DFT results

Crystal & Symmetry & Case & Theory & Calculated band gap [eV] & experiment \\
\hline
anatase TiO2 & I41/amd & +1% biaxial strain in the (001) plane & PBE0 & 4.3 & unstrained TiO2 (anatase, I41/amd): band gap = 3.2 eV (bulk value) \\
1T-HfSe2 & P-3m1 & - & GW (G0W0 from LDA) & 0.8 & band gap = 1.13 eV (CdI2 type, indirect, optical absorption) \\
Ga$_7$P$_4$As$_2$Sb & R3m & +1.5% uniaxial strain along [0001] & DFT (PBEsol) & 0.0 & - \\
zircon-type YPO$_4$ & - & - & HSE06@PBE & 8.0 & optical gap = 8.55 eV (powder, 7 K, exciton peak in VUV luminescence excitation spectrum) \\
ordered AlAs$_{0.5}$Sb$_{0.5}$ & P3m1 & +1% uniaxial strain along [0001] & PBE+D3(BJ) & 0.4 & - \\
ordered NaSbTe$_{0.5}$Se$_{1.5}$ & Pm & - & mBJ & 1.2 & - \\
ordered Si$_{0.5}$Ge$_{2.5}$N$_4$ & Pm & -0.8% biaxial strain in the (001) plane & HSE06@PBE & 4.1 & - \\
La$_2$Mn$_2$O$_3$Se$_2$ & I4/mmm & - & DFT (r2SCAN) & 1.3 & optical gap = 1.38 eV (powder, absorption onset) \\
HfNbTi$_2$O$_8$ & Cmm2 & -1% uniaxial strain along [100] & DFT (PBEsol) & 0.0 & - \\
CoAl & Pm-3m & on the lattice of RhAl & DFT (PBEsol) & 0.0 & unstrained CoAl (Pm-3m): band gap = 0 eV (metallic, no gap) \\
In$_4$GaScN$_6$ & Cm & on the lattice of In4GaAlN6 & hybrid DFT (HSE06) & 2.2 & - \\
MnNi$_2$Al & Fm-3m & +3% uniaxial strain along [001] & DFT (PBEsol) & 0.0 & - \\
Bi$_4$Ti$_3$O$_{12}$ & C2/m & at 12 GPa & optB88-vdW & 2.0 & Bi4Ti3O12 (phase not stated) at ambient pressure: band gap = 2.9 eV \\
Li7TaO6 & R3 & -0.75% uniaxial strain along [1-100] & DFT (PBE) & 4.5 & - \\
MgZn$_2$O$_3$ & Imm2 & +1.2% uniaxial strain along [001] & HSE06@PBE & 3.2 & MgZn2O3 (alloy, P63mc): band gap = 3.99 eV (film, optical transmission) \\
ZrSnS$_2$Se$_2$ & - & 2D sheet, +3% biaxial strain in its plane & RPBE & 0.3 & - \\